First-principles data

According to GW (G0W0 from PBE), GaAs ((001) biaxial strain, ε∥ = -4.5%, ε⊥ = 0) has a calculated bandgap of 1.40 eV. In the lab, unstrained GaAs (sphalerite, F-43m) shows a band gap of 1.43 eV (at Γ).
At the HSE06 hybrid DFT level, half-Heusler YPtSb shows a calculated bandgap of 0.96 eV. In the lab, it shows a band gap of 0.16 eV (high-temperature resistivity).
At the DFT (PBE) level, wurtzite AlN (space group P63mc) shows a calculated bandgap of 4.00 eV. When it is measured, the band gap is 6.23 eV (wurtzite, direct).
At the GW (G0W0 from PBE) level, galena (PbS) (space group No. 225) shows a calculated bandgap of 0.76 eV. In the lab, it shows a band gap of 0.41 eV (bulk).
According to r2SCAN meta-GGA, L10 PtZn (space group No. 123) (2.5 GPa) has a calculated bandgap of 0.00 eV.
At the GW (G0W0 from PBE) level, rhombohedral TiSiC2 (space group No. 160) shows a calculated bandgap of 1.74 eV.
At the GW (G0W0 from PBE) level, trigonal SrGaGeH (space group No. 156) shows a calculated bandgap of 0.87 eV.
At the DFT-LDA level, hexagonal YZnSn (space group No. 194) shows a calculated bandgap of 0.00 eV.
According to HSE06 hybrid DFT, hexagonal BP (space group No. 194) has a calculated bandgap of 0.00 eV. In experiments on BP (zincblende, F-43m), the band gap is 2.1 eV (300 K).
At the HSE06@PBE level, CuAu-ordered InGaP2 (space group P-4m2) shows a calculated bandgap of 1.74 eV. Measurements on InGaP2 (phase not stated) find a band gap of 1.83 eV (p-type layer in tandem cell).
According to DFT (PBEsol), rhombohedral RbYS2 (space group No. 166) ((0001) biaxial strain, ε∥ = -3%, ε⊥ = 0) has a calculated bandgap of 1.92 eV. In experiments on RbYS2 (R-3m), the optical gap is 4.04 eV (at room temperature, from photoluminescence excitation spectra, on an Eu-doped single crystal).
At the GW (G0W0 from PBE) level, rocksalt SrS (space group No. 225) shows a calculated bandgap of 3.80 eV. Experimentally, it has a band gap of 4.1 eV.
At the r2SCAN meta-GGA level, trigonal RuIrPtCu (space group No. 156) shows a calculated bandgap of 0.00 eV.
At the DFT (PBEsol) level, rhombohedral ordered Sc0.5Al0.5N (space group No. 160) shows a calculated bandgap of 2.94 eV.
According to DFT (PBEsol), cubic Ba4Cl5F3 (space group No. 215) has a calculated bandgap of 5.46 eV.
According to DFT-LDA, cubic CsK2Sb has a calculated bandgap of 0.78 eV. When CsK2Sb (Fm-3m) is measured, the band gap is 1.0 eV (cubic, p-type photocathode).
According to HSE06 hybrid DFT, orthorhombic Li2SiO3 (space group No. 36) has a calculated bandgap of 7.09 eV.
At the DFT-LDA level, orthorhombic BN (space group No. 42) (4 GPa) shows a calculated bandgap of 2.69 eV. As measured, BN (hexagonal, P63/mmc) at ambient pressure has a band gap of 6.4 eV (approximate).
At the DFT (PBEsol) level, OsS2 (space group P42/mnm) shows a calculated bandgap of 0.00 eV. In the lab, OsS2 (Pa-3) shows an optical gap of 2.0 eV (298 K).
According to DFT-LDA, cubic ScS (space group No. 225) (at the lattice parameters of YS) has a calculated bandgap of 0.00 eV. Experimentally, unstrained ScS (Fm-3m) has a band gap of 0 eV (metallic, no gap).
At the HSE06 hybrid DFT level, tetragonal ordered Mg0.75Zn0.25O (space group No. 123) (biaxial ε∥ = -2.4%, (001) plane) shows a calculated bandgap of 4.47 eV.
At the DFT (PBEsol) level, TiNbMoAl (space group F-43m) (on the lattice of TiNbMoRu) shows a calculated bandgap of 0.00 eV.
At the DFT (PBE) level, rocksalt ZrN (8 GPa) shows a calculated bandgap of 0.00 eV. In experiments on ZrN (Fm-3m) at ambient pressure, the band gap is 0 eV (a metal, no gap).
According to PBEsol+D3(BJ), Ga3AlAs4 (space group I-42m) has a calculated bandgap of 1.03 eV. Measurements on Ga0.75Al0.25As (alloy, F-43m) find a band gap of 1.81 eV (film, 300 K, direct, reflectivity).
At the DFT (PBEsol) level, rhombohedral MoB2 ((0001) biaxial strain, ε∥ = +1.5%, ε⊥ = 0) shows a calculated bandgap of 0.00 eV. Experiment gives unstrained MoB2 (phase not stated) a band gap of 0 eV (a metal, no gap).
At the GW (G0W0 from PBE) level, rocksalt CaSe (space group No. 225) (biaxial ε∥ = -1%, (001) plane) shows a calculated bandgap of 3.52 eV. Experimentally, unstrained CaSe (NaCl type, Fm-3m) has a band gap of 3.85 eV (single crystal, 2 K, indirect, X conduction band to Γ valence band).
According to DFT-LDA, rhombohedral Li3Zn2 (space group No. 166) has a calculated bandgap of 0.00 eV.
At the HSE06 hybrid DFT level, hawleyite (CdS) shows a calculated bandgap of 1.86 eV. In the lab, it shows a band gap of 2.4 eV (sphalerite).
At the HSE06@PBE level, cubic Na2Te (space group No. 225) (under uniaxial strain of -2% in the [001] direction) shows a calculated bandgap of 2.81 eV.
At the HSE06 hybrid DFT level, hexagonal ordered Si0.5Ge0.5 (space group No. 187) shows a calculated bandgap of 1.00 eV. In the lab, Si0.5Ge0.5 (alloy, amorphous) shows an optical gap of 1.43 eV (film, hydrogenated a-Si,Ge:H, about 50 at.% Ge, magnetron sputtered, Tauc plot).
According to DFT (PBEsol), hexagonal LaCl3 (biaxial ε∥ = -4.5%, (0001) plane) has a calculated bandgap of 4.12 eV. In experiments on unstrained LaCl3 (P63/m), the optical gap is 6.53 eV (10 K, luminescence excitation spectrum).
At the r2SCAN meta-GGA level, tetragonal InAl2NAs2 (space group No. 119) shows a calculated bandgap of 0.00 eV.